First-principles data

AgLi₃S₂ in Ibam / r2SCAN / r2SCAN band gap without spin-orbit coupling 2.67 eV
Br₆HgNa₂Pb in R3 / r2SCAN / r2SCAN band gap without spin-orbit coupling 2.17 eV
O₄ThTi in I4₁/amd / r2SCAN / r2SCAN band gap without spin-orbit coupling 4.33 eV
potassium lanthanum sulfide (KLaS₂) in P6₃/mmc / r2SCAN / r2SCAN band gap without spin-orbit coupling 2.94 eV; vs experimental value: KLaS2 (R-3m): band gap = 3.82 eV (doped, band edge in photoluminescence excitation)
C10H10Cl2N2OS in P-1 / r2SCAN / r2SCAN band gap without spin-orbit coupling 2.86 eV
CsH₆Li₂N₃ in Cmcm / r2SCAN / r2SCAN band gap without spin-orbit coupling 2.86 eV
Na3I2Br in Immm / r2SCAN / r2SCAN band gap without spin-orbit coupling 4.41 eV
O₂₀Sn₃Ti₇ in Cmmm / r2SCAN / r2SCAN band gap without spin-orbit coupling 2.11 eV
C9H7N5 in P-1 / r2SCAN / r2SCAN band gap without spin-orbit coupling 3.88 eV
Na5GeAs3 in P21/c / r2SCAN / r2SCAN band gap without spin-orbit coupling 1.02 eV
tribarium tungstate (Ba₃WO₆) in R-3 / r2SCAN / r2SCAN band gap without spin-orbit coupling 3.44 eV
LiC₃O₃N₃H₃Cl in R3m / r2SCAN / r2SCAN band gap without spin-orbit coupling 5.32 eV
LiNbO₆U in P2₁/c / r2SCAN / r2SCAN band gap without spin-orbit coupling 2.26 eV
Ge2BrF4 in C2 / r2SCAN / r2SCAN band gap without spin-orbit coupling 3.80 eV
austinite calcium zinc arsenate hydroxide / r2SCAN / r2SCAN band gap without spin-orbit coupling 3.50 eV
FrGaS₂ in C2/c / r2SCAN / r2SCAN band gap without spin-orbit coupling 3.63 eV
BF₃OSr in P2₁/c / r2SCAN / r2SCAN band gap without spin-orbit coupling 7.73 eV
KTP-type AsFO₄RbSc / r2SCAN / r2SCAN band gap without spin-orbit coupling 5.10 eV
AgBaCl₆Rh in P312 / r2SCAN / r2SCAN band gap without spin-orbit coupling 1.63 eV
SrBiGaS4 in P21/m / r2SCAN / r2SCAN band gap without spin-orbit coupling 1.96 eV
Ba3Lu2Zn5O11 in F-43m / r2SCAN / r2SCAN band gap without spin-orbit coupling 2.72 eV
Sr2InGaTe5 in Cmc21 / r2SCAN / r2SCAN band gap without spin-orbit coupling 0.80 eV
BiBr₂LaO₂ in P4mm / r2SCAN / r2SCAN band gap without spin-orbit coupling 2.53 eV
AcCl₈KPb₂ in Pmmm / r2SCAN / r2SCAN band gap without spin-orbit coupling 3.82 eV